Compound; Symmetry; Case; Method; Volume [Å³ per atom]; observed
BiBr6CsMg; P312; -; HSE06; 41; -
Au3In; Pm-3m; -; HSE06; 18; Au3In (Pmmn): volume = 17.98 Å³/atom (diffraction)
V5Ni; P2/m; +1% biaxial strain in the (001) plane; r2SCAN+rVV10; 13; -
CdO4Rb2Zr; I-4; -; LDA; 19; -
AlAsHNa; P63mc; -; PBEsol; 18; -
indium(I) tetrafluoroborate; I-42m; -; PET-MAD-S 1.6 (machine-learned potential); 17; InBF4 (Pnma): volume = 16.09 Å³/atom (diffraction)
CF2Sc2; R-3m; biaxially strained by +1.5% in the (0001) plane; PET-MAD-S 1.6+D3(BJ) (machine-learned potential); 13; -
α-PbO; P4/nmm; -0.8% uniaxial strain along [100]; LDA; 19; unstrained PbO (P4/nmm): volume = 19.64 Å³/atom (2 K, diffraction)
Ti2W3; R-3m; +2% biaxial strain in the (0001) plane; HSE06; 16; -
aluminium arsenide; P42/mnm; under uniaxial strain of -3.6% in the [110] direction; r2SCAN; 24; unstrained AlAs (F-43m): volume = 22.67 Å³/atom (diffraction)
GaHfSi; Imma; -; PET-OMat-S (machine-learned potential); 16; -
ordered Zr0.5Ti0.5SiO4; I-4m2; -; MS1; 10; -